{"formula": "Rb2NbO3F", "sg": "I4mm", "xc": "HSE06", "calculated E_gap [eV]": 3.01}
{"formula": "BaPtAl2", "sg": "Cmcm", "case": "(001) surface, 14.6 Å film", "xc": "HSE06", "calculated E_gap [eV]": 0.00}
{"formula": "Ca3YZr2N6", "sg": "C2/m", "xc": "HSE06", "calculated E_gap [eV]": 0.00}
{"formula": "Sc₃InGa₄O₁₂", "sg": "C2/m", "xc": "HISS+SOC", "calculated E_gap [eV]": 5.42}
{"formula": "TbNi₂B₂C", "sg": "I4/mmm", "xc": "HSE12", "calculated E_gap [eV]": 0.00}
{"formula": "Zr₂Ta₂MoC₅(0 1 0) surface", "sg": "Imm2", "case": "9.0 Å thin film", "xc": "HSE06", "calculated E_gap [eV]": 0.00}
{"formula": "KZnP", "sg": "P6₃/mmc", "xc": "HISS", "calculated E_gap [eV]": 1.98}
{"formula": "LiMgAs", "sg": "F4̄3m", "xc": "LDA", "calculated E_gap [eV]": 1.29}
{"formula": "ordered Mg₀.₄Cd₀.₆Te", "sg": "I4̄m2", "xc": "vdW-DF-cx", "calculated E_gap [eV]": 1.34, "experiment": "Mg0.4Cd0.6Te (alloy, F-43m): band gap 2.35 eV (film, 5 K)"}
{"formula": "palladium(II) oxychloride", "sg": "I4₁/amd", "xc": "DD-RSH-CAM", "calculated E_gap [eV]": 3.18}
{"formula": "CuAg₃Cd₂Ge₂Se₄Te₄", "sg": "P1", "xc": "HSE06", "calculated E_gap [eV]": 0.75}
{"formula": "TiNbO₄(1 1 0) surface", "sg": "I4₁md", "case": "4.7 Å thin film", "xc": "HSE06", "calculated E_gap [eV]": 0.00}
{"formula": "CoAl₃(0001) surface", "sg": "P6₃/mmc", "case": "7.5 Å thin film", "xc": "r2SCAN", "calculated E_gap [eV]": 0.00}
{"formula": "Co2Pd3Ni", "sg": "P3m1", "xc": "HSE06", "calculated E_gap [eV]": 0.00}
{"formula": "BaCuAgO2", "sg": "C2/c", "xc": "HSE06", "calculated E_gap [eV]": 3.19}
{"formula": "BaSeS", "sg": "Cc", "xc": "optB88-vdW", "calculated E_gap [eV]": 0.96}
{"formula": "K2TlBr3", "sg": "Immm", "case": "(001) surface, 13.9 Å film", "xc": "HSE06", "calculated E_gap [eV]": 4.36}
{"formula": "SbSe₂", "sg": "P3̄m1", "case": "two-dimensional structure, number of layers: 1", "xc": "HSE06+D3(BJ)", "calculated E_gap [eV]": 0.00}
{"formula": "CdSn₂S₃", "sg": "Imm2", "case": "two-dimensional structure, 2L", "xc": "N12-SX", "calculated E_gap [eV]": 1.18}
{"formula": "PdNb₂S₃Se₃", "sg": "Cm", "case": "two-dimensional structure, 2L", "xc": "rev-vdW-DF2", "calculated E_gap [eV]": 0.00}
{"formula": "MgBe₂N₂(101̄1) surface", "sg": "P3̄m1", "case": "6.8 Å thin film", "xc": "TASK", "remark": "doubtful", "calculated E_gap [eV]": 3.71}
{"formula": "KNaLi₄Ag₂I₈", "sg": "Cm", "xc": "HISS", "calculated E_gap [eV]": 4.42}
{"formula": "MgYAuCu", "case": "(110) thin film, ~7 Å thick, outermost Au replaced by Li", "xc": "HSE06", "calculated E_gap [eV]": 0.00}
{"formula": "ordered Sr₀.₈Ca₀.₂S", "sg": "I4/mmm", "xc": "mBEEF", "calculated E_gap [eV]": 3.28}